formula & space group & system & theory & remark & K0 [GPa] & measured \\
\hline
Sn3SeS5 & P3m1 & - & rVV10 & - & 36 & - \\
Tl2MgCaBr6 & R-3 & - & PBEsol & - & 23 & - \\
TlNbO4 & P2/c & - & HSE12s+SOC & - & 169 & - \\
Zn2Mg2S3Te & Amm2 & - & MACE-MPA-0 (machine-learned potential) & - & 51 & - \\
GaLiAg2F6 & Fm-3m & - & PBEsol & - & 72 & - \\
NbTi2C2 & C2/c & - & PET-OMat-S (machine-learned potential) & - & 171 & - \\
PdAuZrMg & F-43m & - & PBEsol+SOC & - & 134 & - \\
Sr2SI2 & R-3m & - & rVV10 & - & 22 & - \\
Cu3Ga2YO6 & C2/m & - & PBEsol & doubtful: it relaxed to a cell whose proportions differ from the given one's by over 8% & 148 & - \\
Zn4S2SeTe & R3m & - & Stillinger-Weber (force field) & - & 98 & - \\
Zn4Mg3S5Se2 & R3m & - & PET-OMAD-S (machine-learned potential) & - & 62 & - \\
Al3PtSr & I4mm & - & PET-OMAD-S (machine-learned potential) & - & 73 & - \\
zincblende GaN & F-43m & at 3 GPa & r2SCAN & - & 209 & GaN (hexagonal, P63mc) at ambient pressure: bulk modulus = 210 GPa (Voigt average of measured single-crystal stiffnesses) \\
LaRbK2I6 & R3 & - & SevenNet-l3i5 (machine-learned potential) & - & 7 & - \\
AlCuRuNb & F-43m & - & SevenNet-l3i5 (machine-learned potential) & - & 223 & - \\
Au2Sr3BaO4I2 & Cm & - & MACE-MPA-0 (machine-learned potential) & - & 40 & - \\
ordered AlP0.8Sb0.2 & R3m & - & PBEsol & - & 76 & - \\
Ba2SbZnN & P4/mmm & - & optB88-vdW & - & 45 & - \\
In2CrSbO8 & Cmmm & - & SevenNet-0 (machine-learned potential) & - & 145 & - \\
LaRh2NiB & P4/mmm & - & MACE-MPA-0 (machine-learned potential) & - & 140 & - \\
AuMgSb & F-43m & - & PBEsol & - & 80 & - \\
Zn2Cd2SSe3 & P3m1 & - & LDA & - & 66 & - \\
VIr2Rh & P4/mmm & - & HSE06 & - & 345 & - \\
InAgCu4 & Cmmm & - & HSE06 & - & 106 & - \\
Mn2P & P4/nmm & - & HSE06 & not the ground state; doubtful & 71 & - \\
PbMg2O4 & Fd-3m & - & SevenNet-0 (machine-learned potential) & - & 110 & - \\
CdLaSi & P63/mmc & - & PBEsol & - & 74 & - \\
TaTi3N & Pm-3m & - & r2SCAN & - & 188 & - \\
Cu2NiAg & Pmm2 & - & PBEsol & - & 163 & - \\
PtSnZrS6 & P3m1 & - & HSE06+D3(BJ) & - & 51 & - \\
BiPO4 & I41/a & - & PET-OMAD-S (machine-learned potential) & - & 143 & BiPO4 (monazite-type monoclinic (phase II), P21/c): bulk modulus = 101 GPa (300 K, high-pressure powder XRD) \\
Cu3Ti5 & P4/mmm & - & MACE-MPA-0 (machine-learned potential) & - & 134 & - \\